Calculated properties

## CuS2 (space group Pnnm)
vdW-DF3-opt2 results
volume: 16.3 Å³/atom
experimental value: CuS2 (P21): volume 15.46 Å³/atom (293 K, diffraction)

## BaIr2As2 (space group I4/mmm, tetragonal)
r2SCAN results
volume: 21.5 Å³/atom